DFT results

Compound & Space group & Theory & K_0 [GPa] & experimental value \\
\hline
As₂SeS₂ & P2₁/c, no. 14 & r²SCAN+rVV10 & 21 & - \\
ZnMgSrN₂ & P3, no. 143 & r²SCAN & 111 & - \\
Ra3ThHg4 & P4/mmm & PBEsol & 36 & - \\
R-Nb₂O₅ & - & r²SCAN & 159 & - \\
MoW₂Ti₂ScC₆ & P6₃/mmc, no. 194 & r²SCAN & 305 & - \\
RuLa₃N₅ & P4/ncc, no. 130 & r²SCAN+rVV10 & 111 & - \\
NaSbTeO6 & Pnn2 & r²SCAN+rVV10 & 103 & - \\
Ga₂GeB₂O₈ & P2₁/c, no. 14 & r²SCAN & 193 & - \\
Cu2GeO3 & P-1 & r²SCAN & 85 & - \\
W₆ZnO₁₂ & R3̄, no. 148 & r²SCAN & 129 & - \\
InMgS₂ & Fd3̄m, no. 227 & r²SCAN & 70 & - \\
Rh₂Si₃Se₃ & R3̄, no. 148 & r²SCAN+rVV10 & 125 & - \\
Cu₃Ge & I4/mmm, no. 139 & PBEsol & 146 & - \\
RhPTe & P2₁3, no. 198 & r²SCAN & 141 & - \\
La2SiP2S2 & Imma & r²SCAN & 73 & - \\
NiMgO₂ & R3̄m, no. 166 & r²SCAN+U+rVV10 & 193 & - \\
NbBO₄ & I4₁/amd, no. 141 & r²SCAN & 279 & - \\
Rh₂BaGe₂ & I4/mmm, no. 139 & PBEsol & 74 & - \\
YbO & Fm-3m & r²SCAN & 132 & bulk modulus = 130 GPa (give or take 10, by x-ray diffraction under pressure) \\
Y4GeSi3O14 & Pm & r²SCAN & 112 & - \\
OsPTe & P2₁/c, no. 14 & r²SCAN+rVV10 & 166 & - \\
CdHgSbP₃ & P4₁, no. 76 & r²SCAN & 50 & - \\
Al₃ScN₄ & P6₃mc, no. 186 & r²SCAN & 190 & - \\
Ga₃SrBa & Cmcm, no. 63 & r²SCAN & 29 & - \\